Computed values

## InAlN2 [Pmn21]
HSE03 results
computed smallest direct gap: 1.846 eV
measured: Al0.5In0.5N (alloy, wurtzite, P63mc): optical gap = 2.56 eV (film, sputtered on sapphire, degenerate n-type 10^20-10^21 cm-3, Burstein-Moss shifted)

## Al2As3In2N [Pm, #6]
RPBE results
density of states within about 0.2 eV of the Fermi level: 0.083 states/eV per atom

## N2ScY [P2/m, #10]
LDA results
remark: doubtful: it includes the strain energy of another functional's geometry
energy relative to the C2/m order: 27.71 meV/atom

## BiCoTi [F-43m, #216], constrained to the ZrCoBi lattice
r2SCAN results
remark: doubtful
lowest optical phonon at the zone centre (negative if imaginary): 172.9 cm⁻¹

## MgPtZn [Imma]
LDA results
density of states within about 0.2 eV of the Fermi level: 0.309 states/eV per atom

## TiWVC2 [R3m], +2.4% biaxial strain in the (0001) plane
PET-MAD-S 1.6 (machine-learned potential) results
energy relative to the unstrained cell: 16.53 meV/atom
mean in-plane stress, positive in tension: 9.787 GPa

## cubic Cs3Sb, +0.8% (110) biaxial strain
PET-OMAD-S (machine-learned potential) results
volume: 46.3 Å³/atom

## TiSi [Cmmm]
PBE results
density of states within about 0.2 eV of the Fermi level: 0.523 states/eV per atom
mean Fermi velocity: 4.523 10⁵ m/s
shear modulus (Hill average): 47.07 GPa
Young's modulus (Hill average): 126.0 GPa
Poisson's ratio (Hill average): 0.339
longitudinal speed of sound in a polycrystal: 6.711 km/s
measured: TiSi (Pnma): Young's modulus = 214.84 GPa

## C2CuFeO6 [R-3, #148], -1.5% (0001) biaxial strain
PBE results
volume: 9.7 Å³/atom

## GeBiSbTe4, sheet, +0.5% biaxial strain in its plane
HSE06@PBE results
computed band gap: 0.64 eV

## wurtzite MgO [P63mc]
rSCAN results
volume: 11.8 Å³/atom
measured: MgO (Fm-3m): volume = 9.33 Å³/atom (298 K, diffraction)

## ZnSnO3 [C2/m]
PBE results
lattice constant a: 13.03 Å
lattice constant b: 3.270 Å
lattice constant c: 6.169 Å
density: 6.051 g/cm³
mean distance to the nearest neighbour: 1.985 Å
β of the conventional cell: 104.2 °

## AgBiCl4, sheet
PBEsol results
ionization energy: 6.22 eV

## Hf3O8Ti [P2/m, #10], under 1.5 GPa pressure
r2SCANh results
computed smallest direct gap: 3.659 eV

## Al3As2InP2 [Pmm2, #25], under 0.5 GPa pressure
r2SCAN results
volume: 22.7 Å³/atom

## Cd5SnS2Se4 [P3m1]
PBEsol results
density: 5.196 g/cm³
mean distance to the nearest neighbour: 2.612 Å
lattice constant a: 4.245 Å
lattice constant c: 21.73 Å
mean distance from the Sn site to its 4 nearest neighbours: 2.885 Å

## In2SbBi [P-4m2]
LDA results
lattice constant a: 4.626 Å
lattice constant c: 6.545 Å
density: 6.645 g/cm³
mean distance to the nearest neighbour: 2.820 Å

## SSe3SnTi, sheet, uniaxially strained by +2% along a shortest lattice vector
r2SCAN results
transverse strain in the plane: -0.593 %

## Al3AsP2 [P-3m1, #164]
r2SCAN results
volume: 16.7 Å³/atom

## C3NbTa2 [C2/c, #15]
PBE results
computed band gap: 0.00 eV

## AgInO8W2 [P2/c, #13], -2.4% (001) biaxial strain
MACE-MPA-0 (machine-learned potential) results
energy relative to the unstrained cell: 6.706 meV/atom
mean in-plane stress, positive in tension: -3.521 GPa

## MoNTa [P4/nmm, #129]
PET-OMat-S (machine-learned potential) results
volume: 12.5 Å³/atom
measured: volume = 12.34 Å³/atom (diffraction)

## carobbiite (FK), +0.5% [111] uniaxial strain
PBEsol results
energy relative to the unstrained cell: 0.019 meV/atom
uniaxial stress, positive in tension: 0.181 GPa

## HfO8TiZr2 [Pm, #6], +3% biaxial (001) strain at constant perpendicular cell length
r2SCAN results
computed smallest direct gap: 3.731 eV